At the PBEsol level, Cd3Hg3S4Se2 in Cm shows a volume of 26.2 A^3/atom.
According to PET-OMAD-S+D3(BJ) (machine-learned potential), ordered Sc0.6Ga0.4N in C2/m ((100)-plane biaxial strain: -2.25%) has a volume of 10.0 A^3/atom.
According to PBE+D3(BJ), ordered GaTe0.5Se0.5 in P3m1 ((0001)-plane biaxial strain: +1.2%) has a volume of 27.6 A^3/atom.
According to PBE, CaSO4 in F-43m (-1% axial strain in the [111] direction) has a volume of 25.8 A^3/atom. In experiments on unstrained CaSO4 (Cmcm), the volume is 12.71 Å³/atom (diffraction).
According to LDA, AsSc3SeTe5 in Cm has a volume of 24.1 A^3/atom.
According to SevenNet-l3i5 (machine-learned potential), B2AsP in R3m has a volume of 12.9 A^3/atom.
According to PET-OMat-S (machine-learned potential), CuAu-type NaBi has a volume of 29.2 A^3/atom.
According to PBE, Sr2HfRuO6 in P4/mmm (+1.5% biaxial strain in the (110) plane) has a volume of 13.6 A^3/atom.
According to LDA, CsNaSnF6 in P3m1 has a volume of 16.0 A^3/atom. Experimentally, CsNaSnF6 (Pbcn) has a volume of 17.40 Å³/atom (diffraction).
At the MACE-MPA-0 (machine-learned potential) level, L10 AuAg in P4/mmm (+1.5% uniaxial strain along [100]) shows a volume of 18.0 A^3/atom.
According to PET-MAD-S 1.6+D3(BJ) (machine-learned potential), NaGaSTe in R3m has a volume of 28.9 A^3/atom.
At the AM05 level, HfRh3 in Pm-3m ((001)-plane biaxial strain: -1.2%) shows a volume of 14.4 A^3/atom. In the lab, unstrained HfRh3 (Pm-3m) shows a volume of 14.96 Å³/atom (diffraction).
According to MACE-MPA-0 (machine-learned potential), Pd2Ni2GeSi3 in Pm (+0.75% biaxial strain in the (010) plane) has a volume of 13.9 A^3/atom.
According to PBEsol, Ba2CaMoO6 in Fm-3m has a volume of 14.6 A^3/atom. Experimentally, it has a volume of 14.71 Å³/atom (diffraction).
According to PBE, LiPbSi in P63/mmc has a volume of 21.9 A^3/atom.
At the MACE-MPA-0 (machine-learned potential) level, LaIrSi3 in I4mm shows a volume of 18.3 A^3/atom. In the lab, LaIrSi3 (I4mm) shows a volume of 17.99 Å³/atom (diffraction).
At the SCAN level, wurtzite SiC shows a volume of 10.4 A^3/atom. When SiC (P63mc) is measured, the volume is 10.34 Å³/atom (diffraction).
At the LDA level, CaCdLi10 in P6/mmm shows a volume of 19.8 A^3/atom.
According to PET-OMAD-S (machine-learned potential), CaFCl in P6_3/mmc (-0.75% axial strain in the [1-100] direction) has a volume of 17.7 A^3/atom. Experimentally, unstrained CaFCl (P4/nmm) has a volume of 17.23 Å³/atom (diffraction).
According to PET-OMat-S (machine-learned potential), rutile HfO2 has a volume of 12.7 A^3/atom. Experimentally, HfO2 (P21/c) has a volume of 11.53 Å³/atom (diffraction).
According to PBE+D3(BJ), AuInI4 in C2/m (3 GPa) has a volume of 31.2 A^3/atom.
According to GFN1-xTB (tight binding), Al7N2P3As2 in Imm2 has a volume of 18.5 A^3/atom.
According to PBEsol, Al2GaN3 in Pm has a volume of 10.8 A^3/atom.
According to PBE, ordered HgSe0.5S0.5 in P-4m2 ((100)-plane biaxial strain: -1.2%) has a volume of 28.7 A^3/atom.
According to GFN1-xTB (tight binding), ordered MoS1.75Se0.25 in Cm ((100)-plane biaxial strain: -0.8%) (remark: doubtful: it relaxed to a cell whose proportions differ from the given one's by over 8%) has a volume of 18.0 A^3/atom.
According to PET-OMat-S (machine-learned potential), PtNi2Si6 in I4/mmm (4.5 GPa) has a volume of 14.0 A^3/atom.
According to PBEsol, Zr4WC5 in R-3m has a volume of 12.1 A^3/atom.
According to PBEsol, Ba2NF in P-3m1 has a volume of 21.7 A^3/atom.
According to PBE+D3(BJ), MgO in P4/nmm has a volume of 14.9 A^3/atom. Experiment gives MgO (Fm-3m) a volume of 9.28 Å³/atom (77 K, diffraction).
According to PBE, WO3 in Im-3 has a volume of 14.0 A^3/atom. When WO3 (P21/c) is measured, the volume is 13.24 Å³/atom (diffraction).
According to PBE, Ti2NbTa2C5 in C2/m ((100)-plane biaxial strain: +2.25%) has a volume of 11.2 A^3/atom.
At the LDA level, Sr2NbSnO6 in P4/mmm shows a volume of 13.1 A^3/atom.